Q: What does Boltzmann equation in r2SCAN give for ordered Sc2Te0.5S2.5 (C2/m, no. 12)?
A: The proportion of κL due to wave-like phonon tunnelling at 300 K (Boltzmann equation, r2SCAN) is 4.69 % and the r2SCAN average phonon linewidth-to-frequency ratio at 300 K is 1.8 %.

Task: estimate the Boltzmann equation in r2SCAN result for Ba2Lu2O5 (Ima2, no. 46).
Answer: proportion of κL due to wave-like phonon tunnelling at 300 K (Boltzmann equation, r2SCAN) 13.97 %, r2SCAN Boltzmann-transport lattice thermal conductivity anisotropy (highest/lowest direction) at 300 K 1.09, r2SCAN BTE phonon thermal conductivity κph in the direction of poorest heat conduction at 300 K 2.46 W/m·K, mean fractional phonon linewidth at T = 300 K from r²SCAN Boltzmann transport calculations 3.43 % and r²SCAN-calculated mean κph at 300 K 2.57 W/m·K

Task: estimate the Boltzmann equation in r2SCAN result for Ta2Ni3S8 (Pbam, no. 55).
Answer: proportion of κL due to wave-like phonon tunnelling at 300 K (Boltzmann equation, r2SCAN) 0.67 %, r2SCAN Boltzmann-transport lattice thermal conductivity anisotropy (highest/lowest direction) at 300 K 8.00, r2SCAN BTE phonon thermal conductivity κph in the direction of poorest heat conduction at 300 K 4.72 W/m·K, mean fractional phonon linewidth at T = 300 K from r²SCAN Boltzmann transport calculations 0.63 % and isotropic average of the lattice thermal conductivity tensor at 300 K (Boltzmann transport, r2SCAN meta-GGA) 16.51 W/m·K

Task: estimate the Boltzmann equation in r2SCAN result for tetragonal LaOF.
Answer: proportion of κL due to wave-like phonon tunnelling at 300 K (Boltzmann equation, r2SCAN) 3.00 %, r2SCAN Boltzmann-transport lattice thermal conductivity anisotropy (highest/lowest direction) at 300 K 1.76, r2SCAN BTE phonon thermal conductivity κph in the direction of poorest heat conduction at 300 K 4.78 W/m·K, mean fractional phonon linewidth at T = 300 K from r²SCAN Boltzmann transport calculations 2.40 % and r²SCAN-calculated mean κph at 300 K 7.19 W/m·K

Q: What does Boltzmann equation in r2SCAN give for ordered Mg0.5Hg0.5SiP2 (I-4, no. 82)?
A: The proportion of κL due to wave-like phonon tunnelling at 300 K (Boltzmann equation, r2SCAN) is 1.66 %, the r2SCAN Boltzmann-transport lattice thermal conductivity anisotropy (highest/lowest direction) at 300 K is 1.02, the r2SCAN BTE phonon thermal conductivity κph in the direction of poorest heat conduction at 300 K is 7.10 W/m·K, the mean fractional phonon linewidth at T = 300 K from r²SCAN Boltzmann transport calculations is 1.19 % and the r²SCAN-calculated mean κph at 300 K is 7.2 W/m·K.

Q: What does Boltzmann equation in r2SCAN+rVV10 give for chalcopyrite CdSnAs2 (I-42d, no. 122)?
A: The proportion of κL due to wave-like phonon tunnelling at 300 K (Boltzmann equation, r2SCAN) is 1.61 % and the mean fractional phonon linewidth at T = 300 K from r²SCAN Boltzmann transport calculations is 1.26 %.

Q: What does Boltzmann equation in r2SCAN+rVV10 give for Mg2In2Se5 (P-3m1, no. 164)?
A: The proportion of κL due to wave-like phonon tunnelling at 300 K (Boltzmann equation, r2SCAN) is 3.61 %, the r2SCAN Boltzmann-transport lattice thermal conductivity anisotropy (highest/lowest direction) at 300 K is 5.21, the r2SCAN BTE phonon thermal conductivity κph in the direction of poorest heat conduction at 300 K is 0.93 W/m·K, the mean fractional phonon linewidth at T = 300 K from r²SCAN Boltzmann transport calculations is 3.53 % and the average lattice thermal conductivity at 300 K (r2SCAN, dispersion-corrected for layered and chain structures) is 3.54 W/m·K.

Task: estimate the Boltzmann equation in r2SCAN result for monoclinic PbSeO4.
Answer: proportion of κL due to wave-like phonon tunnelling at 300 K (Boltzmann equation, r2SCAN) 36.15 %, r2SCAN Boltzmann-transport lattice thermal conductivity anisotropy (highest/lowest direction) at 300 K 1.58, r2SCAN BTE phonon thermal conductivity κph in the direction of poorest heat conduction at 300 K 0.65 W/m·K, r2SCAN average phonon linewidth-to-frequency ratio at 300 K 7.3 % and r²SCAN-calculated mean κph at 300 K 0.821 W/m·K

Q: What does Boltzmann equation in r2SCAN give for ordered CuAlTe1.5S0.5 (C2, no. 5)?
A: The proportion of κL due to wave-like phonon tunnelling at 300 K (Boltzmann equation, r2SCAN) is 0.87 %, the r2SCAN Boltzmann-transport lattice thermal conductivity anisotropy (highest/lowest direction) at 300 K is 1.22, the r2SCAN BTE phonon thermal conductivity κph in the direction of poorest heat conduction at 300 K is 6.26 W/m·K, the mean fractional phonon linewidth at T = 300 K from r²SCAN Boltzmann transport calculations is 1.81 % and the r²SCAN-calculated mean κph at 300 K is 6.95 W/m·K.

Task: estimate the Boltzmann equation in r2SCAN result for FeSi-type RuSi (P213).
Answer: proportion of κL due to wave-like phonon tunnelling at 300 K (Boltzmann equation, r2SCAN) 1.05 %, r2SCAN Boltzmann-transport lattice thermal conductivity anisotropy (highest/lowest direction) at 300 K 1.00, r2SCAN BTE phonon thermal conductivity κph in the direction of poorest heat conduction at 300 K 16.02 W/m·K, mean fractional phonon linewidth at T = 300 K from r²SCAN Boltzmann transport calculations 0.65 % and r²SCAN-calculated mean κph at 300 K 16.02 W/m·K

Task: estimate the Boltzmann equation in r2SCAN result for Al2TeSe4 (I4/m, no. 87).
Answer: proportion of κL due to wave-like phonon tunnelling at 300 K (Boltzmann equation, r2SCAN) 2.09 %, r2SCAN Boltzmann-transport lattice thermal conductivity anisotropy (highest/lowest direction) at 300 K 1.65, r2SCAN BTE phonon thermal conductivity κph in the direction of poorest heat conduction at 300 K 3.61 W/m·K, mean fractional phonon linewidth at T = 300 K from r²SCAN Boltzmann transport calculations 1.35 % and isotropic average of the lattice thermal conductivity tensor at 300 K (Boltzmann transport, r2SCAN meta-GGA) 4.39 W/m·K

Q: What does Boltzmann equation in r2SCAN give for GaAlN2 (P3m1)?
A: The proportion of κL due to wave-like phonon tunnelling at 300 K (Boltzmann equation, r2SCAN) is 0.00 %, the r2SCAN Boltzmann-transport lattice thermal conductivity anisotropy (highest/lowest direction) at 300 K is 1.60, the r2SCAN BTE phonon thermal conductivity κph in the direction of poorest heat conduction at 300 K is 133.08 W/m·K, the mean fractional phonon linewidth at T = 300 K from r²SCAN Boltzmann transport calculations is 0.30 % and the r²SCAN-calculated mean κph at 300 K is 186.59 W/m·K.

Q: What does Boltzmann equation in r2SCAN give for AgMg2GaS4 (I-42m)?
A: The proportion of κL due to wave-like phonon tunnelling at 300 K (Boltzmann equation, r2SCAN) is 4.66 %, the r2SCAN Boltzmann-transport lattice thermal conductivity anisotropy (highest/lowest direction) at 300 K is 1.20, the r2SCAN BTE phonon thermal conductivity κph in the direction of poorest heat conduction at 300 K is 2.99 W/m·K, the mean fractional phonon linewidth at T = 300 K from r²SCAN Boltzmann transport calculations is 2.00 % and the isotropic average of the lattice thermal conductivity tensor at 300 K (Boltzmann transport, r2SCAN meta-GGA) is 3.38 W/m·K.

Q: What does Boltzmann equation in r2SCAN give for Sr2HfO4 (P42/ncm)?
A: The proportion of κL due to wave-like phonon tunnelling at 300 K (Boltzmann equation, r2SCAN) is 27.50 %, the r2SCAN Boltzmann-transport lattice thermal conductivity anisotropy (highest/lowest direction) at 300 K is 1.80, the r2SCAN phonon thermal conductivity κph in the direction of poorest heat conduction at 300 K is 1.53 W/m·K, the mean fractional phonon linewidth at T = 300 K from r²SCAN Boltzmann transport calculations is 4.76 % and the isotropic average of the lattice thermal conductivity tensor at 300 K (Boltzmann transport, r2SCAN meta-GGA) is 2.35 W/m·K.

Q: What does Boltzmann equation in r2SCAN+rVV10 give for SnSe (Pnma, no. 62)?
A: The proportion of κL due to wave-like phonon tunnelling at 300 K (Boltzmann equation, r2SCAN) is 4.00 %, the r2SCAN BTE phonon thermal conductivity κph in the direction of poorest heat conduction at 300 K is 0.93 W/m·K, the mean fractional phonon linewidth at T = 300 K from r²SCAN Boltzmann transport calculations is 1.80 % and the isotropic average of the lattice thermal conductivity tensor at 300 K (Boltzmann transport, r2SCAN meta-GGA) is 1.75 W/m·K.
Experiment gives SnSe (Pnma) a thermal conductivity of 0.02 W/(cm K), or 2 W/(m K) (orthorhombic distorted rock salt, 300 K).

Q: What does Boltzmann equation in r2SCAN give for EuGd3S4 (Pmmm, no. 47)?
A: The proportion of κL due to wave-like phonon tunnelling at 300 K (Boltzmann equation, r2SCAN) is 0.15 % and the mean fractional phonon linewidth at T = 300 K from r²SCAN Boltzmann transport calculations is 0.47 %.

Task: estimate the Boltzmann equation in r2SCAN result for cuprite (Cu2O).
Answer: proportion of κL due to wave-like phonon tunnelling at 300 K (Boltzmann equation, r2SCAN) 5.74 %, r2SCAN Boltzmann-transport lattice thermal conductivity anisotropy (highest/lowest direction) at 300 K 1.00, r2SCAN phonon thermal conductivity κph in the direction of poorest heat conduction at 300 K 3.86 W/m·K, mean fractional phonon linewidth at T = 300 K from r²SCAN Boltzmann transport calculations 3.46 % and isotropic average of the lattice thermal conductivity tensor at 300 K (Boltzmann transport, r2SCAN meta-GGA) 3.86 W/m·K
Experiment gives Cu2O (Pn-3m) a thermal conductivity of 5.58 W/(m K) (cuprite, 299 K).

Task: estimate the Boltzmann equation in r2SCAN result for Lu2O2(O2) (C2/m).
Answer: proportion of κL due to wave-like phonon tunnelling at 300 K (Boltzmann equation, r2SCAN) 0.75 %, r2SCAN Boltzmann-transport lattice thermal conductivity anisotropy (highest/lowest direction) at 300 K 1.25, r2SCAN BTE phonon thermal conductivity κph in the direction of poorest heat conduction at 300 K 18.11 W/m·K, mean fractional phonon linewidth at T = 300 K from r²SCAN Boltzmann transport calculations 1.12 %, isotropic average of the lattice thermal conductivity tensor at 300 K (Boltzmann transport, r2SCAN meta-GGA) 20.81 W/m·K and r2SCAN orientationally averaged lattice thermal conductivity κ_lat for 20 nm grains at 300 K 6.16 W/m·K

Task: estimate the Boltzmann equation in r2SCAN result for Gd3AlO6 (Cmc21, no. 36).
Answer: proportion of κL due to wave-like phonon tunnelling at 300 K (Boltzmann equation, r2SCAN) 8.00 % and r2SCAN average phonon linewidth-to-frequency ratio at 300 K 2.0 %

Task: estimate the Boltzmann equation in r2SCAN result for RbPO3 (P21/c, no. 14).
Answer: proportion of κL due to wave-like phonon tunnelling at 300 K (Boltzmann equation, r2SCAN) 10.00 %, r2SCAN Boltzmann-transport lattice thermal conductivity anisotropy (highest/lowest direction) at 300 K 4.05, r2SCAN BTE phonon thermal conductivity κph in the direction of poorest heat conduction at 300 K 0.99 W/m·K, mean fractional phonon linewidth at T = 300 K from r²SCAN Boltzmann transport calculations 3.30 % and r²SCAN-calculated mean κph at 300 K 2.12 W/m·K

Q: What does Boltzmann equation in r2SCAN+rVV10 give for RbSn3As3 (Pnma, no. 62)?
A: The proportion of κL due to wave-like phonon tunnelling at 300 K (Boltzmann equation, r2SCAN) is 5.51 %, the r2SCAN Boltzmann-transport lattice thermal conductivity anisotropy (highest/lowest direction) at 300 K is 7.81, the r2SCAN BTE phonon thermal conductivity κph in the direction of poorest heat conduction at 300 K is 0.45 W/m·K, the mean fractional phonon linewidth at T = 300 K from r²SCAN Boltzmann transport calculations is 1.11 % and the isotropic average of the lattice thermal conductivity tensor at 300 K (Boltzmann transport, r2SCAN meta-GGA) is 1.61 W/m·K.

Task: estimate the Boltzmann equation in r2SCAN result for Gd3YV4O16 (C222).
Answer: proportion of κL due to wave-like phonon tunnelling at 300 K (Boltzmann equation, r2SCAN) 9.00 % and mean fractional phonon linewidth at T = 300 K from r²SCAN Boltzmann transport calculations 2.20 %

Task: estimate the Boltzmann equation in r2SCAN result for ordered Mg0.5Zn0.5Se0.5S0.5 (P3m1, no. 156).
Answer: proportion of κL due to wave-like phonon tunnelling at 300 K (Boltzmann equation, r2SCAN) 0.40 %, r2SCAN Boltzmann-transport lattice thermal conductivity anisotropy (highest/lowest direction) at 300 K 1.38, r2SCAN BTE phonon thermal conductivity κph in the direction of poorest heat conduction at 300 K 13.62 W/m·K, mean fractional phonon linewidth at T = 300 K from r²SCAN Boltzmann transport calculations 1.03 % and isotropic average of the lattice thermal conductivity tensor at 300 K (Boltzmann transport, r2SCAN meta-GGA) 17.11 W/m·K

Q: What does Boltzmann equation in r2SCAN+rVV10 give for spinel AgIn5S8?
A: The proportion of κL due to wave-like phonon tunnelling at 300 K (Boltzmann equation, r2SCAN) is 10.59 %, the r2SCAN Boltzmann-transport lattice thermal conductivity anisotropy (highest/lowest direction) at 300 K is 1.00, the r2SCAN BTE phonon thermal conductivity κph in the direction of poorest heat conduction at 300 K is 2.45 W/m·K, the mean fractional phonon linewidth at T = 300 K from r²SCAN Boltzmann transport calculations is 2.93 %, the isotropic average of the lattice thermal conductivity tensor at 300 K (Boltzmann transport, r2SCAN meta-GGA) is 2.45 W/m·K and the mean phonon thermal conductivity κph at 300 K and 50 nm grain size calculated using r2SCAN with van der Waals corrections is 1.2 W/m·K.
Experiment gives AgIn5S8 (alloy, Fd-3m) a thermal conductivity of 2.6 W/(m K) (300 K, absolute steady-state method).

Task: estimate the Boltzmann equation in r2SCAN+rVV10 result for MgGa2GeN4 (I-42m).
Answer: proportion of κL due to wave-like phonon tunnelling at 300 K (Boltzmann equation, r2SCAN) 0.12 %, r2SCAN Boltzmann-transport lattice thermal conductivity anisotropy (highest/lowest direction) at 300 K 1.01, r2SCAN BTE phonon thermal conductivity κph in the direction of poorest heat conduction at 300 K 91.58 W/m·K, mean fractional phonon linewidth at T = 300 K from r²SCAN Boltzmann transport calculations 0.40 %, isotropic average of the lattice thermal conductivity tensor at 300 K (Boltzmann transport, r2SCAN meta-GGA) 91.94 W/m·K and mean phonon thermal conductivity κph at 300 K and 20 nm grain size calculated using r2SCAN with van der Waals corrections 10.67 W/m·K

Q: What does Boltzmann equation in r2SCAN give for Mg5SeS4 (I4/mmm)?
A: The proportion of κL due to wave-like phonon tunnelling at 300 K (Boltzmann equation, r2SCAN) is 6.15 %, the r2SCAN Boltzmann-transport lattice thermal conductivity anisotropy (highest/lowest direction) at 300 K is 1.45, the r2SCAN BTE phonon thermal conductivity κph in the direction of poorest heat conduction at 300 K is 5.76 W/m·K, the mean fractional phonon linewidth at T = 300 K from r²SCAN Boltzmann transport calculations is 2.12 % and the r²SCAN-calculated mean κph at 300 K is 7.5 W/m·K.

Task: estimate the Boltzmann equation in r2SCAN result for LaPdSbO6 (P312, no. 149).
Answer: proportion of κL due to wave-like phonon tunnelling at 300 K (Boltzmann equation, r2SCAN) 1.60 %, ratio of the largest to the smallest principal lattice thermal conductivity at 300 K calculated with r2SCAN 1.45, r2SCAN phonon thermal conductivity κph in the direction of poorest heat conduction at 300 K 7.03 W/m·K, r2SCAN average phonon linewidth-to-frequency ratio at 300 K 0.9 % and isotropic average of the lattice thermal conductivity tensor at 300 K (Boltzmann transport, r2SCAN meta-GGA) 9.13 W/m·K

Q: What does Boltzmann equation in r2SCAN give for MgZrN2 (I41/amd, no. 141)?
A: The proportion of κL due to wave-like phonon tunnelling at 300 K (Boltzmann equation, r2SCAN) is 3.62 %, the r2SCAN Boltzmann-transport lattice thermal conductivity anisotropy (highest/lowest direction) at 300 K is 1.25, the r2SCAN BTE phonon thermal conductivity κph in the direction of poorest heat conduction at 300 K is 10.49 W/m·K, the mean fractional phonon linewidth at T = 300 K from r²SCAN Boltzmann transport calculations is 1.79 % and the isotropic average of the lattice thermal conductivity tensor at 300 K (Boltzmann transport, r2SCAN meta-GGA) is 12.23 W/m·K.

Q: What does Boltzmann equation in r2SCAN give for Mg2ScSbO6 (R3, no. 146)?
A: The proportion of κL due to wave-like phonon tunnelling at 300 K (Boltzmann equation, r2SCAN) is 2.46 %, the r2SCAN Boltzmann-transport lattice thermal conductivity anisotropy (highest/lowest direction) at 300 K is 1.03, the r2SCAN BTE phonon thermal conductivity κph in the direction of poorest heat conduction at 300 K is 11.76 W/m·K, the mean fractional phonon linewidth at T = 300 K from r²SCAN Boltzmann transport calculations is 1.12 % and the r²SCAN-calculated mean κph at 300 K is 11.99 W/m·K.

Task: estimate the Boltzmann equation in r2SCAN result for Fe2SiSe4 (Pnma).
Answer: proportion of κL due to wave-like phonon tunnelling at 300 K (Boltzmann equation, r2SCAN) 12.94 % and mean fractional phonon linewidth at T = 300 K from r²SCAN Boltzmann transport calculations 1.98 %

Q: What does Boltzmann equation in r2SCAN+rVV10 give for ordered Mg0.5Zn0.5Te0.5Se0.5 (R3m, no. 160)?
A: The proportion of κL due to wave-like phonon tunnelling at 300 K (Boltzmann equation, r2SCAN) is 0.50 %, the r2SCAN Boltzmann-transport lattice thermal conductivity anisotropy (highest/lowest direction) at 300 K is 1.37, the r2SCAN BTE phonon thermal conductivity κph in the direction of poorest heat conduction at 300 K is 11.01 W/m·K, the mean fractional phonon linewidth at T = 300 K from r²SCAN Boltzmann transport calculations is 0.87 % and the isotropic average of the lattice thermal conductivity tensor at 300 K (Boltzmann transport, r2SCAN meta-GGA) is 13.69 W/m·K.

Q: What does Boltzmann equation in r2SCAN+rVV10 give for Zn3Al2Te6 (R3, no. 146)?
A: The proportion of κL due to wave-like phonon tunnelling at 300 K (Boltzmann equation, r2SCAN) is 1.53 %, the r2SCAN Boltzmann-transport lattice thermal conductivity anisotropy (highest/lowest direction) at 300 K is 1.07, the r2SCAN BTE phonon thermal conductivity κph in the direction of poorest heat conduction at 300 K is 4.63 W/m·K, the mean fractional phonon linewidth at T = 300 K from r²SCAN Boltzmann transport calculations is 1.27 % and the average lattice thermal conductivity at 300 K (r2SCAN+rVV10) is 4.74 W/m·K.